DFT results

When the In1 Pt8(100) surface (I4/mmm, No. 139) (t_film = 16.8 Å) is calculated with HSE12s (remark: doubtful: it includes the strain energy of another functional's geometry), the surface energy is 2.03 J/m^2.

We ran PBEsol on As2 Cd1 Cu5 S6 Se2 (P1, No. 1) (pair in the middle configuration) and found that its D(E) averaged from about 0.4 eV below to about 0.4 eV above EF is 0.332 states/eV per atom and its binding energy Eb of the defect pair (negative for attraction) is -0.033 eV.

When neutral Au_Rh in Au2 Rh1 Sc3 (P4/mmm, No. 123) (relative to the pure elements, supercell of 24 atoms) is calculated with r2SCAN+rVV10 (remark: doubtful: it includes the strain energy of another functional's geometry), the ΔEf is 0.50 eV.

We ran HSE06 on Ag2HPS4 (P1) and found that its computed band gap is 2.96 eV.

When As (R-3m) is measured, the volume is 21.33 Å³/atom (78 K, diffraction). When As (C2/m, No. 12) is calculated with HSE06, the average volume per atom is 19.5 Å^3/atom.

We ran HSE06 on the In4 La3 Mg2(110) surface (C2/m, No. 12) (t_film = 9.0 Å) and found that its D(E) averaged from about 0.2 eV below to about 0.2 eV above EF is 0.431 states/eV per atom.

We ran HSE12 on B1 MgSe and found that its ν (Hill average) is 0.221, its vL (polycrystal) is 5.528 km s⁻¹, its aggregate shear-wave velocity VS is 3.309 km s⁻¹ and its elastic-constant Debye temperature TD is 399.3 K.

When neutral V_P (site 2 of 4) in Al3 As2 Ga3 P4 (Cm, No. 8) (relative to the pure elements, supercell of 36 atoms) is calculated with HSE06 (remark: doubtful: it includes the strain energy of another functional's geometry), the ΔEf is 4.49 eV.

When the Bi1 N2 Sn1 Ti4(11-20) surface (P-6m2, No. 187) (t_film = 6.4 Å) is calculated with HSE06, the computed band gap is 0.00 eV.

When Ga_B (next to 3 As and 1 P) in As1 B3 In3 P5 (P3m1, No. 156) (1 in every 9 substituted) is calculated with PET-OMat-S (machine-learned potential), the energy of substitution is -1.11 eV.

When the B2 Co1 Ir1 Sr1(100) surface (I-4m2, No. 119) (t_film = 7.5 Å) is calculated with PET-OMat-S (machine-learned potential), the surface energy is 1.80 J/m^2.

We ran LDA on the Cl1 Tl1(001) surface (Fm-3m, No. 225) (t_film = 9.5 Å) (remark: doubtful: it includes the strain energy of another functional's geometry) and found that its surface energy is 0.16 J/m^2.